Computed values

LaPdGaAl (space group R3m) / HSE / density of electronic states g(E) within roughly 0.2 eV on either side of the Fermi level 0.445 states/eV per atom / average Fermi velocity 5.405 10⁵ m/s
ReTiB₂ (space group Amm2) / PET-OMat-S (machine-learned potential) / formation energy from the elements -0.7 eV per atom
Si (silicon) (space group C2/m), [100] axis strained uniaxially by -1% / r²SCAN / cell volume per atom 21 A^3/atom; vs measured: unstrained Si (Fd-3m): volume 20.02 Å³/atom (diffraction)
Mo₂RhCu (space group Pmmm) / PBEsol+SOC / theoretical energy gap 0.0 eV
YCuIn3 (space group I4mm) / GGA-PBEsol / stiffness matrix element C33 119.4 GPa / stiffness matrix element C44 34.81 GPa / Drude plasma energy ħω_p averaged over directions 4.034 eV / ab-plane unscreened plasma frequency 4.526 eV / Drude ħω_p (c-axis component) 2.803 eV / bulk resistivity × MFP, directional mean 26.33 10⁻¹⁶ Ω m²
ZnLa₂ (space group P4/mmm) / r²SCAN+D3(BJ) / density of electronic states g(E) within roughly 0.2 eV on either side of the Fermi level 1.136 states/eV per atom
Rh₇Sn (space group Fm3̄m) / WC (remark: doubtful) / density of electronic states g(E) within roughly 0.2 eV on either side of the Fermi level 0.999 states/eV per atom
ordered Ge₀.₂₅Si₀.₇₅ (space group Cc), [100] axis strained uniaxially by -3% / PET-OMat-S (machine-learned potential) / cell volume per atom 19 A^3/atom
TiRhBi (space group F4̄3m) / r²SCAN / calculated density 9.851 g/cm3 / mean distance to the closest neighbouring atom 2.701 Å / unit-cell parameter a 6.237 Å / mean Rh-site bond distance (CN = 8) 2.701 Å
Hf₂RuAl₃ (space group R3̄m) / GGA-PBEsol / basal-plane ρλ 13.93 10⁻¹⁶ Ω m² / ρ0λ along c 10.04 10⁻¹⁶ Ω m² / Poisson's ratio νH in the Hill approximation 0.257 / aggregate compressional wave velocity VP 5.468 km/s / polycrystalline transverse sound velocity 3.126 km/s / elastic-constant Debye temperature TD 406.6 K
In₃N₂P (space group I4̄m2) / r²SCAN / calculated density 6.020 g/cm3 / mean distance to the closest neighbouring atom 2.252 Å / unit-cell parameter a 3.775 Å / lattice parameter c 15.62 Å / mean In-site bond distance (CN = 4) 2.300 Å
CaAg₂Ga (space group R3̄m) / r²SCAN-L / density of electronic states g(E) within roughly 0.2 eV on either side of the Fermi level 0.386 states/eV per atom / average Fermi velocity 8.186 10⁵ m/s
TlHHfF₆ (space group P1) / GGA-PBEsol / K0 7 GPa
Pt₅Au (space group P4/mmm), biaxially strained by -1.2% in the (001) plane / HSE12 / cell volume per atom 15 A^3/atom
CaMo₂O₄ (space group I4₁/amd) / BEEF-vdW / lowest optical-branch frequency at the BZ center (negative for an imaginary mode) -221.0 cm-1
HfTaMo2 (space group P4/mmm) / HSE / theoretical energy gap 0.0 eV